DFT results

beta-quartz silicon dioxide, (0001) biaxial strain, ε = -3%; PBEsol; unit-cell edge length a 4.934 angstrom; lattice parameter c 5.760 angstrom; ρ_calc 2.465 g/cc; average nearest-neighbor distance ⟨dNN⟩ 1.610 angstrom; smallest first-neighbour distance of oxygen 1.610 angstrom; longest center-to-vertex distance in the O coordination polyhedron 1.610 angstrom; vs experimental value: unstrained SiO2 (high quartz (hexagonal), P6222): a = 5.01, c = 5.47 Å (high-temperature form); unstrained SiO2 (high quartz (hexagonal, called α in source), P6222): density = 2.533 g/cm³ (high-temperature form)
rocksalt germanium monosulfide (space group Fm3̄m); PBEsol; unit-cell edge length a 5.331 angstrom; ρ_calc 4.588 g/cc; average nearest-neighbor distance ⟨dNN⟩ 2.666 angstrom; vs experimental value: GeS (amorphous): density = 3.31 g/cm³
HfZr3O8 (space group Pmm2), -2% biaxial strain in the (001) plane; PBEsol; unit-cell edge length a 3.507 angstrom; b 7.012 angstrom; lattice parameter c 5.214 angstrom; ρ_calc 7.512 g/cc; average nearest-neighbor distance ⟨dNN⟩ 2.051 angstrom; smallest first-neighbour distance of oxygen 2.042 angstrom
CHf₄N₃ (space group I4/mmm), P = 8 GPa; r2SCAN; unit-cell edge length a 4.498 angstrom; lattice parameter c 9.026 angstrom; ρ_calc 13.97 g/cc; average nearest-neighbor distance ⟨dNN⟩ 2.235 angstrom; smallest first-neighbour distance of hafnium 2.212 angstrom; longest center-to-vertex distance in the Hf coordination polyhedron 2.301 angstrom
NiO (space group Fm-3m); PBE (remark: doubtful); unit-cell edge length a 4.161 angstrom; ρ_calc 6.887 g/cc; average nearest-neighbor distance ⟨dNN⟩ 2.080 angstrom; smallest first-neighbour distance of oxygen 2.080 angstrom; longest center-to-vertex distance in the O coordination polyhedron 2.080 angstrom; vs experimental value: a = 4.17 Å (cubic, 273 K), density = 6.898 g/cm³ (bunsenite)
HfO₆RuSr₂ (space group I4/m); PBE; unit-cell edge length a 5.685 angstrom; lattice parameter c 8.131 angstrom; ρ_calc 6.960 g/cc; average nearest-neighbor distance ⟨dNN⟩ 2.138 angstrom
AsGa₃P₂ (space group Imm2), under uniaxial strain of -1.2% in the [001] direction; PBE; unit-cell edge length a 3.963 angstrom; b 11.89 angstrom; lattice parameter c 5.515 angstrom; ρ_calc 4.424 g/cc; average nearest-neighbor distance ⟨dNN⟩ 2.394 angstrom; smallest first-neighbour distance of phosphorus 2.381 angstrom
β-tellurium trioxide, P = 10 GPa; PBE; unit-cell edge length a 4.835 angstrom; lattice parameter c 13.14 angstrom; ρ_calc 6.575 g/cc; average nearest-neighbor distance ⟨dNN⟩ 1.929 angstrom; smallest first-neighbour distance of tellurium 1.929 angstrom; longest center-to-vertex distance in the Te coordination polyhedron 1.929 angstrom; vs experimental value: TeO3 (R-3c) at ambient pressure: a = 4.9, c = 13.02 Å (powder X-ray diffraction), density = 5.07 g/cm³
CaFe₂O₁₂Si₄ (space group C2); PBE+U; unit-cell edge length a 9.774 angstrom; b 8.930 angstrom; lattice parameter c 5.346 angstrom; conventional unit cell angle β 107.4 degrees
Ni₅Zr (space group F4̄3m); LDA; unit-cell edge length a 6.540 angstrom; ρ_calc 9.134 g/cc; average nearest-neighbor distance ⟨dNN⟩ 2.432 angstrom; vs experimental value: a = 6.702 Å (C15b)
Cr2RhP2O10 (space group P21/c); PBE+U; unit-cell edge length a 6.481 angstrom; b 7.417 angstrom; lattice parameter c 7.326 angstrom; conventional unit cell angle β 91.20 degrees
ordered Ga₀.₅Al₀.₅Sb (space group P3m1); PBEsol; unit-cell edge length a 4.329 angstrom; lattice parameter c 7.131 angstrom; ρ_calc 4.881 g/cc; average nearest-neighbor distance ⟨dNN⟩ 2.655 angstrom; smallest first-neighbour distance of gallium 2.654 angstrom; longest center-to-vertex distance in the Ga coordination polyhedron 2.656 angstrom
AgGaNi₈Zr₂ (space group R3m); PBE; unit-cell edge length a 4.829 angstrom; lattice parameter c 23.59 angstrom; ρ_calc 8.675 g/cc; average nearest-neighbor distance ⟨dNN⟩ 2.531 angstrom; smallest first-neighbour distance of zirconium 2.804 angstrom; longest center-to-vertex distance in the Zr coordination polyhedron 2.965 angstrom
NiAgCu4 (space group Pm); PBEsol; unit-cell edge length a 4.413 angstrom; b 2.624 angstrom; lattice parameter c 6.277 angstrom; ρ_calc 9.622 g/cc; average nearest-neighbor distance ⟨dNN⟩ 2.494 angstrom; conventional unit cell angle β 92.28 degrees
Cu₂NiSn (space group Pm), under uniaxial strain of -1% in the [100] direction; PBEsol; unit-cell edge length a 4.627 angstrom; b 4.285 angstrom; lattice parameter c 5.345 angstrom; ρ_calc 9.542 g/cc; average nearest-neighbor distance ⟨dNN⟩ 2.573 angstrom; smallest first-neighbour distance of copper 2.534 angstrom
HfN₄Nb₂V (space group P2/m); LDA; unit-cell edge length a 5.254 angstrom; b 3.058 angstrom; lattice parameter c 5.325 angstrom; ρ_calc 9.705 g/cc; average nearest-neighbor distance ⟨dNN⟩ 2.134 angstrom; conventional unit cell angle β 109.5 degrees
WGeSi (space group Cm), +1% uniaxial strain along [010]; r2SCAN; unit-cell edge length a 12.21 angstrom; b 4.670 angstrom; lattice parameter c 4.606 angstrom; ρ_calc 10.98 g/cc; average nearest-neighbor distance ⟨dNN⟩ 2.616 angstrom; smallest first-neighbour distance of tungsten 2.613 angstrom
ordered Sn₀.₂₅Si₀.₅Ge₀.₂₅O₂ (space group P2); PBEsol; unit-cell edge length a 4.333 angstrom; b 5.280 angstrom; lattice parameter c 4.781 angstrom; ρ_calc 5.704 g/cc; average nearest-neighbor distance ⟨dNN⟩ 1.797 angstrom; conventional unit cell angle β 91.57 degrees
ordered Hf₀.₈Zr₀.₂C (space group R3̄m), (0001) biaxial strain, ε = -1%; PBE; unit-cell edge length a 3.262 angstrom; lattice parameter c 40.57 angstrom; ρ_calc 11.53 g/cc; average nearest-neighbor distance ⟨dNN⟩ 2.316 angstrom; smallest first-neighbour distance of carbon 2.312 angstrom; longest center-to-vertex distance in the C coordination polyhedron 2.335 angstrom
NaPZn (space group P4/nmm); PBEsol; unit-cell edge length a 4.005 angstrom; lattice parameter c 6.859 angstrom; ρ_calc 3.603 g/cc; average nearest-neighbor distance ⟨dNN⟩ 2.638 angstrom; vs experimental value: a = 4.066 Å
Ta2Co (space group I4/mcm), -2% biaxial strain in the (001) plane; PBE; unit-cell edge length a 6.003 angstrom; lattice parameter c 5.055 angstrom; ρ_calc 15.34 g/cc; average nearest-neighbor distance ⟨dNN⟩ 2.564 angstrom; smallest first-neighbour distance of cobalt 2.528 angstrom; longest center-to-vertex distance in the Co coordination polyhedron 2.583 angstrom; vs experimental value: unstrained Ta2Co (I4/mcm): a = 6.116, c = 4.969 Å (diffraction)
Cl₃GeI₃Tl₂ (space group R3m); rev-vdW-DF2; unit-cell edge length a 7.603 angstrom; lattice parameter c 17.54 angstrom; ρ_calc 5.495 g/cc; average nearest-neighbor distance ⟨dNN⟩ 2.737 angstrom; smallest first-neighbour distance of germanium 2.335 angstrom; longest center-to-vertex distance in the Ge coordination polyhedron 2.335 angstrom
CCoTS (Cu₂CoSnS₄) (space group Fmm2), under uniaxial strain of +3% in the [010] direction; PBEsol; unit-cell edge length a 7.537 angstrom; b 7.796 angstrom; lattice parameter c 10.27 angstrom; ρ_calc 4.766 g/cc; average nearest-neighbor distance ⟨dNN⟩ 2.260 angstrom; smallest first-neighbour distance of cobalt 2.213 angstrom; vs experimental value: unstrained Cu2CoSnS4 (tetragonal, I-42m): density = 4.577 g/cm³ (calculated from lattice parameters, X-ray)
AuPdSn₈ (space group C222), P = 4 GPa; PBE; unit-cell edge length a 6.482 angstrom; b 11.56 angstrom; lattice parameter c 6.425 angstrom; ρ_calc 8.646 g/cc; average nearest-neighbor distance ⟨dNN⟩ 2.801 angstrom; smallest first-neighbour distance of gold 2.855 angstrom